Simulation summary

In2GaAsSb2 (space group Imm2) was studied in r2SCAN+rVV10, where its calculated band gap equals 0.0 eV.
Within r2SCAN+D3(BJ), GaS (space group R-3m, No. 166) is found to have a calculated band gap of 2.0 eV. When GaS (3-layer polytype, R-3m) is measured, the band gap is 2.55 eV (film, room-temperature photoluminescence).
zinc-blende InN was studied in HSEsol, where its calculated band gap equals 0.3 eV. Experiment gives it a band gap of 0.61 eV (zincblende, direct).
Within DFT (PBEsol), KSbS2(001) (space group C2/c, No. 15) (11.9 Å thick film) is found to have a calculated band gap of 1.1 eV. When bulk KSbS2 (C2/c) is measured, the band gap is 1.67 eV (polycrystal, 300 K, database entry flagged as not calculated).
A sheet of graphite (C) (space group P63/mmc) (1 layer) was studied in rSCAN, where its calculated band gap equals 0.0 eV. When C (P63/mmc) is measured, the band gap is 0.0 eV (film, 1 layer, electrical transport in field-effect transistors).
A 2D sheet of HfZrO3Te (space group Pmm2, No. 25) (1 monolayer) was studied in HSE06@PBE, where its calculated band gap equals 1.4 eV.
α-Bi2Pd(110) (space group C2/m, No. 12) (8.2 Å thick film) was studied in r2SCAN meta-GGA, where its calculated band gap equals 0.0 eV. Experimentally, bulk Bi2Pd (C2/m) has a band gap of 0 eV (a metal, no gap).
The (100) surface of Al2PAs (space group Pmn21) (9.9 Å film) was studied in DFT (PBEsol), where its calculated band gap equals 0.8 eV.
HfVSi(100) (space group P4/nmm, No. 129) (9.1 Å thick film) was studied in r2SCAN meta-GGA, where its calculated band gap equals 0.0 eV.
Within DFT (PBEsol), Ta4N5(001) (space group I4/m, No. 87) (8.5 Å thick film) is found to have a calculated band gap of 0.0 eV.
A 2D sheet of ordered InTe0.25Se0.25S0.5 (space group Cm, No. 8) (1 monolayer) was studied in HSE06@PBE, where its calculated band gap equals 2.1 eV.
Within DFT (PBEsol), ordered In0.4Ga0.2Al0.4As (space group R3m, No. 160) is found to have a calculated band gap of 0.1 eV.
Within DFT-LDA, a 2D sheet of Hf3Se5Te (space group R3, No. 146) (1 monolayer) is found to have a calculated band gap of 0.3 eV.
ordered In0.5Ga0.5P(11-20) (space group P3m1, No. 156) (4.0 Å thick film) was studied in HSE06@PBE, where its calculated band gap equals 2.6 eV. Experimentally, bulk In0.5Ga0.5P (alloy, F-43m) has a band gap of 1.9 eV (298 K, direct, random alloy (disordered Ga/In)).
TaW2Mo2(100) (space group C2/m, No. 12) (12.9 Å thick film) was studied in r2SCAN meta-GGA, where its calculated band gap equals 0.0 eV.
ordered GaAlSi0.25Ge0.75O5 (space group P1, No. 1) was studied in HSEsol, where its calculated band gap equals 4.8 eV.
Ge2NPO(010) (space group Cc, No. 9) (6.2 Å thick film) was studied in DFT (PBEsol), where its calculated band gap equals 1.3 eV.
Within r2SCAN meta-GGA, wurtzite Si0.5Ge0.5(11-20) (H-capped slab of thickness 9.9 Å) is found to have a calculated band gap of 1.6 eV. Experimentally, Si0.5Ge0.5 (alloy, amorphous) has an optical gap of 1.45 eV (film, hydrogenated a-Si,Ge:H, about 50 at.% Ge, glow discharge, Tauc plot).
A sheet of SnSSe (space group P3m1) (1 layer) was studied in DFT-LDA, where its calculated band gap equals 0.9 eV. In the lab, SnSSe (alloy, P-3m1) shows a band gap of 1.59 eV (nanostructure, diffuse reflectance).
AlTaO4(001) (space group C2/m, No. 12) (12.3 Å thick film) was studied in DFT (PBE), where its calculated band gap equals 3.9 eV.
In2Ga2MgCdO8 (space group Cm) was studied in DFT-LDA, where its calculated band gap equals 1.4 eV.
Within r2SCAN meta-GGA, ordered Sn0.5Si1.5GeN4 (space group Pm, No. 6) is found to have a calculated band gap of 3.1 eV.
Within GFN1-xTB (tight binding), AlB3N2P2 (space group Imm2, No. 44) is found to have a calculated band gap of 0.6 eV.
Within HSE03, ordered AlAs0.75Sb0.25 (space group Pmm2, No. 25) is found to have a calculated band gap of 1.3 eV.